When tetragonal Li8LaAl4 (#139) is calculated with PBE, the V/N is 18.9 Å³ per atom. Experiment gives FeO (R-3m) a volume of 10.07 Å³/atom (8 K, diffraction). We ran r²SCAN+U on FeO (P-1) and found that its V/N is 22.0 Å³ per atom. When tetragonal SrPt2Cu2Si4 (#105) (without spin polarization) is calculated with r2SCAN, the V/N is 16.4 Å³ per atom. We ran r2SCAN on monoclinic K2Y4Cu4Se9 (#12) and found that its V/N is 23.9 Å³ per atom. We ran r2SCAN on rhombohedral RbNi4Si2 (#166) (without spin polarization) and found that its V/N is 16.7 Å³ per atom. When rhombohedral Mn2AlIrO6 (#146) is calculated with r²SCAN+U, the V/N is 10.4 Å³ per atom. We ran r2SCAN on TlCa2SbTe4 (Cmmm) and found that its V/N is 33.3 Å³ per atom. We ran r2SCAN on cubic Li3Ni2Ga3 (#224) and found that its V/N is 12.4 Å³ per atom. When tetragonal Ta4WC4 (#87) is calculated with PBE, the V/N is 12.0 Å³ per atom. We ran r²SCANh on orthorhombic LuO(OH) (#62) and found that its V/N is 10.3 Å³ per atom. When cubic Ba2GdTaO6 (#225) is calculated with r2SCAN, the V/N is 15.5 Å³ per atom. When SrIBr (P21/c) is calculated with r²SCAN+rVV10, the V/N is 36.1 Å³ per atom. When trigonal SrMgZnN2 (#156) is calculated with r2SCAN, the V/N is 13.8 Å³ per atom. When tetragonal KIrAs (#129) is calculated with optB86b-vdW, the V/N is 27.4 Å³ per atom. We ran r²SCAN+rVV10 on rhombohedral Ag2TiBr6 (#148) and found that its V/N is 26.7 Å³ per atom. When orthorhombic Na2Se3 (#36) is calculated with r²SCAN+rVV10, the V/N is 24.1 Å³ per atom. When orthorhombic Rb2PtSe2 (#36) is calculated with r²SCAN+rVV10, the V/N is 29.7 Å³ per atom. When cubic AlMoF6 (#225) is calculated with r2SCAN, the V/N is 14.2 Å³ per atom. When triclinic LiVSb2O7 (#2) is calculated with r²SCAN+U, the V/N is 11.4 Å³ per atom. When monoclinic Pb2Au4SeS3 (#4) is calculated with r²SCAN+rVV10, the V/N is 24.3 Å³ per atom. When rhombohedral BeB5P3 (#160) is calculated with PBE, the V/N is 10.3 Å³ per atom. We ran r2SCAN on Cs3NiO4 (I-42m) and found that its V/N is 22.8 Å³ per atom. We ran r2SCAN on tetragonal SrAlBO4 (#82) and found that its V/N is 12.2 Å³ per atom. When tetragonal LiTlCu2O4 (#131) is calculated with r2SCAN, the V/N is 10.9 Å³ per atom.